DFT results

Within r²SCAN, Mg4NbO16Ti5 [P1, no. 1] is found to have a bulk elastic modulus of 136 GPa.

C2WY [Pnma, no. 62] was studied in r²SCAN, where its elongation of the equilibrium crystal shape equals 1.04, its flatness of the Wulff construction equals 1.07, its surface area fraction of the dominant form on the equilibrium crystal shape equals 23 %, its Wulff-averaged surface energy equals 1.979 J m⁻², its formation energy at a particle size of 5 nm equals -0.182 eV/atom and its sphericity (Wulff construction) equals 0.96.

Cl8I3Sb [P-1, no. 2] was studied in r2SCAN+rVV10, where its volume per atom equals 31.1 A^3/atom. In experiments on Cl8I3Sb (P-1), the volume is 31.29 Å³/atom (diffraction).

Within HSE, monoclinic lanthanum nickel manganese oxide is found to have a magnetization M of 0.50 μB/atom. In the lab, it shows a saturation moment per atom of 0.424 μB (polycrystal, magnetisation at 5 K and 5 T).

Within r²SCAN, Fe2Mn3 [R-3m, no. 166] is found to have a theoretical density of 6.80 g/cm³, an energy relative to the most stable decomposition products of 157 meV/atom, a cohesive energy of 3.65 eV/atom and a D(EF) of 0.74 per eV per atom.

PbCu2O2 [C2/c] was studied in HSE, where its enthalpy of formation equals -0.72 eV/atom.

Within r2SCAN+rVV10, Al2GeSc [I4/mmm, no. 139] is found to have a volume per atom of 17.2 A^3/atom.

A (1 2 0)-oriented surface of NbTe4Zr4 [I4/m, no. 87] was studied in r²SCAN, where its surface energy σ equals 0.55 J m⁻².